Computed values

| Formula | Space group | Case | Functional | Remark | Result | expt. |
|---|---|---|---|---|---|---|
| cristobalite-like BPO₄ | - | - | B3LYP | - | heat of formation -2.5 eV atom⁻¹ | - |
| Sr(NO₃)₂ | Pa-3, #205 | - | BEEF-vdW | - | heat of formation -1.1 eV atom⁻¹ | formation enthalpy = -982.36 kJ/mol (single crystal, 298.15 K) |
| RbSn2Br5 | I4/mcm | - | r2SCAN+rVV10 | - | length of lattice vector a 8.355 angstrom; length of lattice vector c 14.604 angstrom | a = 8.433, c = 14.735 Å (tetragonal, (NH4)Pb2Br5 type, 295 K, neutron powder diffraction) |
| Re₂C | P6₃/mmc, #194 | - | RPBE | - | elastic constant C33 910 GPa; elastic constant C44 243 GPa; elastic constant C66 246 GPa | - |
| pyrochlore Sn₂Ta₂O₇ | - | - | PBEsol | - | heat of formation -2.3 eV atom⁻¹ | - |
| GdIr2 | Fd-3m | - | HSEsol | - | length of lattice vector a 7.493 angstrom | a = 7.55 Å (C15 Cu2Mg type) |
| gamma-Si3N4 | Fd-3m | on the r2SCAN structure | PBE0 | - | calculated smallest direct band-gap energy E_g,dir 5.54 eV | band gap = 4.8 eV (c (cubic)) |
| tetragonal Mo5Si3 | I4/mcm | - | SCAN | - | length of lattice vector a 9.609 angstrom; length of lattice vector c 4.891 angstrom | a = 9.642, c = 4.909 Å |
| C14 ZrAl₂ | P6₃/mmc, #194 | - | r2SCAN0 | - | mean atomic volume 17 Å³/atom | - |
| hexagonal perovskite Ba₃MgSb₂O₉ | - | - | revPBE+D3 | - | optical dielectric constant 3.98 | - |
| orthorhombic ZnSiN₂ | - | r2SCAN-optimized structure | HSE06 | - | calculated band gap 4.8 eV | - |
| NaCl-type BaSe | - | - | HSE06 | of the electrons alone, at long wavelengths | index of refraction 2.16; birefringence 0.000 | refractive index = 2.268 (B1, at 589 nm) |
| GdPd | Cmcm, #63 | - | revPBE | - | m_spin(Gd) 6.98 μ_B | - |
| half-Heusler ZrCoSb | F-43m, #216 | - | PBE+U | - | rigidity modulus μ of the isotropic aggregate 78.6 GPa; polycrystalline Young's modulus E 198 GPa; ν_iso 0.259; elastic constant C11 267 GPa; elastic constant C12 71.8 GPa; elastic constant C13 71.8 GPa | Young's modulus = 207 GPa (half-Heusler, polycrystal, spark plasma sintered, PEM) |
| In6S7 | P21/m | - | PBE0 | - | calculated smallest direct band-gap energy E_g,dir 1.55 eV | band gap = 0.93 eV (optical band-edge spectroscopy) |
| BaB6 | Pm-3m | - | PBEsol | - | mean atomic volume 11 Å³/atom | volume = 11.11 Å³/atom (diffraction) |
| YFe₃ | R-3m, #166 | - | vdW-DF-cx | - | m_spin(Y) 0.25 μ_B; m_spin(Fe) 2.06 μ_B | ordered moment = 1.77 μB (polycrystal, for Fe, 2 K, mean over Fe sites) |
| wurtzite-stannite Cu₂ZnSiS₄ | - | - | r2SCAN | - | atomisation energy per atom 3.89 eV atom⁻¹ | - |
| luberoite (Pt₅Se₄) | - | - | PBEsol | - | heat of formation -0.3 eV atom⁻¹ | formation enthalpy = -242.7 kJ/mol (monoclinic, 298 K) |
| σ-Ta₂Al | - | - | HSE06+D3 | - | length of lattice vector a 9.771 angstrom; length of lattice vector c 5.114 angstrom | a = 9.828, c = 5.232 Å (Nb2Al type) |
| Ba(IO₃)₂·H₂O | C2/c, #15 | - | B3LYP | - | mean atomic volume 16 Å³/atom | volume = 14.91 Å³/atom (diffraction) |
| cubic Fe₃O₄ | - | - | r2SCAN0 | - | m_spin(Fe) 4.07 μ_B | ordered moment = 4 μB (powder, for Fe, 298 K, A (tetrahedral) site, room temperature uncertain) |
| Cs₃Sb₂I₉ | P-3m1, #164 | - | rVV10 | - | heat of formation -0.9 eV atom⁻¹ | - |
| chalcopyrite CuGaTe2 | I-42d | on the r2SCAN+rVV10 structure | PBEsol-1/2 | - | calculated band gap 1.2 eV | band gap = 1.2 eV (chalcopyrite, 300 K) |
| cubic Sc₂O₃ | - | - | optB86b-vdW | - | rigidity modulus μ of the isotropic aggregate 81.8 GPa; polycrystalline Young's modulus E 212 GPa; ν_iso 0.299; elastic constant C11 274 GPa; elastic constant C12 126 GPa; elastic constant C13 126 GPa | shear modulus = 90 GPa (cubic, 293 K), Young's modulus = 225 GPa (ceramic), Poisson's ratio = 0.288 (polycrystal, 99.8% dense, ultrasonic pulse-echo) |
| carobbiite (KF) | - | r2SCAN-optimized structure | G₀W₀@PBE | - | calculated band gap 10.4 eV | band gap = 10.9 eV |
| orthorhombic GeS | Pnma | - | PBEsol | - | optical dielectric constant 16.4 | electronic permittivity = 14.8 (along c) |
| bismutocolumbite (BiNbO₄) | - | - | r2SCAN+D4 | - | mean atomic volume 14 Å³/atom | volume = 13.83 Å³/atom (diffraction) |
| jamesonite (Pb₄FeSb₆S₁₄) | - | - | LDA | - | optical dielectric constant 22.0 | - |
| D022 TaAl₃ | - | - | HSE06+D3 | - | length of lattice vector a 3.779 angstrom; length of lattice vector c 8.396 angstrom | a = 3.842, c = 8.553 Å (D022) |
| SrMn₂As₂ | P-3m1, #164 | - | BEEF-vdW | - | calculated smallest direct band-gap energy E_g,dir 0.90 eV | - |
| CeMoO₄Cl | Pc, #7 | - | PBE | - | length of lattice vector a 9.733 angstrom; b-axis length 5.941 angstrom; length of lattice vector c 7.758 angstrom | - |